DFT results

crystal, symmetry, system, functional, remark, result, measured
MgPbSe2, P-3m1, -, PET-OMAD-S (machine-learned potential), doubtful, average κ_L at room temperature 1.669 W m⁻¹ K⁻¹; lattice thermal conductivity perpendicular to the c axis at room temperature 1.608 W m⁻¹ K⁻¹; lattice thermal conductivity in the c direction at room temperature 1.791 W m⁻¹ K⁻¹; average κ_L at room temperature (isotopically pure) 1.682 W m⁻¹ K⁻¹, -
Al1 In2 N4 Sc1, Amm2, at p = 4 GPa, PET-MAD-S 1.6 (machine-learned potential), -, average κ_L at room temperature 63.07 W m⁻¹ K⁻¹; average κ_L at room temperature (isotopically pure) 63.50 W m⁻¹ K⁻¹, -
AlSb (aluminum antimonide), -, -, PBEsol, -, average κ_L at room temperature 43.05 W m⁻¹ K⁻¹; average κ_L at room temperature (isotopically pure) 44.05 W m⁻¹ K⁻¹, thermal conductivity 56 W/(m K) (300 K)
Ga3 N2 Sb1, Cmc2₁, -, PBEsol, -, average κ_L at room temperature 16.58 W m⁻¹ K⁻¹; average κ_L at room temperature (isotopically pure) 17.01 W m⁻¹ K⁻¹, -
CuAu-ordered GaAlN₂, -, -, PET-OMat-S (machine-learned potential), -, average κ_L at room temperature 124.4 W m⁻¹ K⁻¹; lattice thermal conductivity perpendicular to the c axis at room temperature 138.8 W m⁻¹ K⁻¹; lattice thermal conductivity in the c direction at room temperature 95.50 W m⁻¹ K⁻¹; average κ_L at room temperature (isotopically pure) 132.5 W m⁻¹ K⁻¹, -
Ga1 In2 N3, Imm2, -, PET-OMAD-S (machine-learned potential), -, average κ_L at room temperature 57.12 W m⁻¹ K⁻¹; average κ_L at room temperature (isotopically pure) 58.53 W m⁻¹ K⁻¹, -
B1 magnesium telluride, -, -, r2SCAN, -, average κ_L at room temperature 4.929 W m⁻¹ K⁻¹; average κ_L at room temperature (isotopically pure) 5.013 W m⁻¹ K⁻¹, -
Al3 As4 Ga1, P4̄3m, -1.5% (001) biaxial strain, PET-OMat-S+D3(BJ) (machine-learned potential), -, average κ_L at room temperature 41.90 W m⁻¹ K⁻¹; lattice thermal conductivity perpendicular to the c axis at room temperature 41.19 W m⁻¹ K⁻¹; lattice thermal conductivity in the c direction at room temperature 43.32 W m⁻¹ K⁻¹; average κ_L at room temperature (isotopically pure) 42.34 W m⁻¹ K⁻¹, -
monoclinic hafnium oxide, P2₁/c, +2% strain applied along the [001] axis, PET-OMAD-S (machine-learned potential), -, average κ_L at room temperature 10.64 W m⁻¹ K⁻¹; average κ_L at room temperature (isotopically pure) 10.67 W m⁻¹ K⁻¹, "unstrained HfO2 (monoclinic, P21/c): thermal conductivity 1.14 W/(m K)"
fluorite cadmium fluoride, -, -, rev-vdW-DF2, doubtful, average κ_L at room temperature 3.964 W m⁻¹ K⁻¹; average κ_L at room temperature (isotopically pure) 3.974 W m⁻¹ K⁻¹, thermal conductivity 4.3 W/(m K) (300 K)
As4 Be1 Hg1 Sn2, I4̄, -, r2SCAN, doubtful, average κ_L at room temperature 4.649 W m⁻¹ K⁻¹; lattice thermal conductivity perpendicular to the c axis at room temperature 5.046 W m⁻¹ K⁻¹; lattice thermal conductivity in the c direction at room temperature 3.855 W m⁻¹ K⁻¹; average κ_L at room temperature (isotopically pure) 4.743 W m⁻¹ K⁻¹, -
Al5 N6 Sc1, P4̄m2, +1.6% (110) biaxial strain, PET-MAD-S 1.6 (machine-learned potential), -, average κ_L at room temperature 105.2 W m⁻¹ K⁻¹; lattice thermal conductivity perpendicular to the c axis at room temperature 128.8 W m⁻¹ K⁻¹; lattice thermal conductivity in the c direction at room temperature 58.04 W m⁻¹ K⁻¹; average κ_L at room temperature (isotopically pure) 105.3 W m⁻¹ K⁻¹, -